DFT results

At the r2SCAN+D4 level, CaTi2O4-type magnesium chromite shows an elastic tensor component C33 of 393 GPa, an elastic tensor component C44 of 134 GPa and an elastic tensor component C66 of 135 GPa.
As measured, MnPS3 (C2/m) has a band gap of 2.94 eV (layered MPS3 structure, 5 K, optical). At the HSE06+D3 level, MnPS3 (C2/m) (remark: D3 may have made this false) shows a calculated direct band gap of 2.95 eV.
Experimentally, Se (P3221) has a refractive index of 2.737 (trigonal, class 32, single crystal, at 1150 nm, in the basal plane) and a size of the birefringence of 1.04 (trigonal). According to r2SCANh, trigonal selenium (P3₂21) (remark: of the electrons alone, at long wavelengths) has a refractive index n of 2.61 and a birefringence Δn of 0.751.
Experimentally, Cu2MnIn (Fm-3m) has a volume of 15.02 Å³/atom (diffraction). According to revPBE, the Cu-Mn-In compound Cu₂MnIn (Fm3̄m) has a mean atomic volume of 15.4 Å3/atom.
At the r2SCAN level, cubic perovskite CsCaCl3 (Pm-3m) shows a formation energy of -2.62 eV/atom.
In the lab, In4Te3 (Pnnm) shows a volume of 31.62 Å³/atom (diffraction). At the r2SCAN+rVV10 level, In4Te3 (Pnnm) shows a mean atomic volume of 32.1 Å3/atom.
Experimentally, NiS (R3m) has a volume of 14.02 Å³/atom (diffraction). According to PBE, rhombohedral nickel monosulfide has a mean atomic volume of 13.9 Å3/atom.
Experimentally, CaMoO4 (I41/a) has a C33 of 126 GPa (single crystal, 293 K), a C44 of 36.9 GPa (tetragonal 4/m, single crystal) and a C66 of 45.8 GPa (powellite, single crystal, 298 K). At the r2SCAN+rVV10 level, powellite (calcium molybdate) shows an elastic tensor component C33 of 140 GPa, an elastic tensor component C44 of 39.1 GPa and an elastic tensor component C66 of 48.4 GPa.
At the r2SCAN+U level, CuB2O4 (I-42d) shows a formation energy of -2.18 eV/atom.
As measured, Bi4Ge3O12 (I-43d) has a C11 of 115.8 GPa (single crystal, 298 K) and a C12 of 27 GPa (single crystal, 298 K). According to BLYP, BGO (I4̄3d) has an isotropic shear modulus of 36.5 GPa, an E_iso of 84.1 GPa, an isotropic Poisson's ratio of 0.151, an elastic tensor component C11 of 90.0 GPa, an elastic tensor component C12 of 15.2 GPa and an elastic tensor component C13 of 15.2 GPa.
As measured, CuGaO2 (R-3m) has a = 2.977, c = 17.171 Å (delafossite). According to PBE+D3, delafossite CuGaO2 (R-3m) has a unit-cell edge length a of 2.986 Å and a c lattice constant of 17.256 Å.
In the lab, ZnTe (F-43m) shows a formation enthalpy of -30 kcal/mol (298 K). At the vdW-DF-cx level, cubic zinc telluride shows a formation energy of -0.39 eV/atom.
According to PBE, delafossite copper indium oxide (R3̄m) (remark: the highest polar mode's) has a TO phonon frequency at Γ of 582 cm-1.
At the BLYP level, Nd₃Ga₃Ge₂O₁₀S₃ (P6̄2c) shows a formation energy of -2.15 eV/atom.
According to LDA, barium titanium germanate (Cmm2) has a formation energy of -2.76 eV/atom.
According to rVV10, spinel zinc gallate has an elastic tensor component C33 of 230 GPa, an elastic tensor component C44 of 105 GPa and an elastic tensor component C66 of 105 GPa.